Calculated properties

tetragonal In₂AlAs₃ (I-4m2) / r2SCAN+rVV10 / shear modulus 33 GPa / Young's modulus 85 GPa
rhombohedral CuRuO₂ (R-3m) / DFT-LDA / density 7.86 g/cm³ / energy above competing phases 209 meV/atom / states at Fermi level 0.53 per eV per atom
trigonal Zr₄C₃Bi₂ (P-3m1) / r2SCAN+rVV10 / formation energy -0.86 eV/atom
V2TeO7 (P212121), (010) surface / r2SCAN meta-GGA (remark: perhaps lowered by a distortion) / surface energy 0.30 J/m2
tetragonal KNa₃Ga₄Te₈ (P422) / r2SCAN+rVV10 / density 5.02 g/cm³ / energy above competing phases 4 meV/atom / cohesive energy 3.02 eV/atom
rhombohedral GeOs₄Te₇ (R3), (11-20)-oriented surface / r2SCAN meta-GGA / surface energy 1.03 J/m2
Si4N5 (R-3) / HSE06 hybrid DFT / calculated least direct gap 4.55 eV
trigonal MgB₂C₂ (P-3m1) / r2SCAN meta-GGA / formation energy -0.02 eV/atom
cubic Ba₃Y₂Si₃O₁₂ (Ia-3d) / HSE06 hybrid DFT / calculated least direct gap 4.32 eV
monoclinic Li₄Ca₃Ge₂N₆ (C2/m) / r2SCAN+U ΔSCF, scaled to measurement / estimated energy of Ce³⁺'s lowest 4f-5d absorption 1.88 eV
rhombohedral (COTe)(CO₂)₇ (R3), (0001)-oriented surface / r2SCAN meta-GGA / surface energy 0.01 J/m2
Tb3BiO6 (Ia-3) / HSE06 hybrid DFT / formation energy -3.01 eV/atom
hexagonal La₂Y₃Ge₃ (P6₃/mcm), (11-22)-oriented surface / r2SCAN meta-GGA / work function 3.04 eV
orthorhombic SmNiGa (Pnma) / r2SCAN meta-GGA / formation energy -0.62 eV/atom
zinc-blende CdTe (F-43m), (110) surface / r2SCAN+rVV10 / ionization potential 5.52 eV [experiment: ionisation energy = 5.78 eV ((110) face)]
tetragonal Ba₂WMoO₈ (I-4), La_{Ba} / the study of a defect in HSE06 (on r2SCAN's structures) / dopant donor level below the conduction-band bottom, by HSE06 0.75 eV / defect's deepest level by HSE06, from the nearer band edge 0.75 eV
cubic Mg₃V₄Ru₈Ge (Pm-3m) / GGA-PBEsol / density 8.92 g/cm³ / energy above competing phases 41 meV/atom / states at Fermi level 0.57 per eV per atom
cubic Pa₃Ge (Pm-3m) / r2SCAN meta-GGA (remark: with spin-orbit coupling) / energy above competing phases 48 meV/atom
monoclinic Hf₅Nb₄C₆ (C2/m) / r2SCAN meta-GGA / shear modulus 127 GPa / Young's modulus 318 GPa
tetragonal VW₄Bi (P4/nmm) / r2SCAN meta-GGA (remark: the magnetic order is undecided) / magnetic moment 0.23 μB/atom
rhombohedral ScVO₃ (R-3), neutral Va_{Sc}, Sc-rich / r2SCAN meta-GGA / formation energy 5.76 eV
tetragonal LiSn₂Te₃ (P4/mmm) / r2SCAN+rVV10 / bulk modulus 43 GPa
monoclinic Fe₂Cr₂O₉ (C2/c) / r2SCAN+U+rVV10 / formation energy -1.51 eV/atom
monoclinic LiAlGeSiN₄ (Pc) / r2SCAN meta-GGA / volume 10.2 Å³/atom
rhombohedral TlAl₃(BO₃)₄ (R32) / r2SCAN+rVV10 / magnetic moment 0.00 μB/atom
orthorhombic Zr₂NbC₃ (Immm) / r2SCAN meta-GGA / density 6.96 g/cm³ / energy above competing phases 7 meV/atom / cohesive energy 7.67 eV/atom / states at Fermi level 0.25 per eV per atom
rhombohedral Sc₂(CN₂)₃ (R-3c) / r2SCAN meta-GGA / volume 13.5 Å³/atom
hexagonal La₂Ni₂Se (P6₃/mmc) / r2SCAN meta-GGA (remark: the magnetic order is undecided) / magnetic moment 0.08 μB/atom
Pb2Si2O7 (C2) / HSE06 hybrid DFT / calculated least direct gap 2.73 eV
RbKLi2O2 (P4/nmm) / r2SCAN+rVV10 / density 3.42 g/cm³ / energy above competing phases 14 meV/atom / cohesive energy 3.36 eV/atom
DyGaO3 (Ia-3) / HSE06 hybrid DFT (remark: 4f levels left out) / calculated band gap 5.10 eV
monoclinic La₂PdGa (P2₁/m), Hᵢ / r2SCAN meta-GGA / binding energy of one added H atom 0.79 eV / volume that one added H atom takes up 1.6 Å³ / change of the cell's net moment with one H atom added 0.00 μB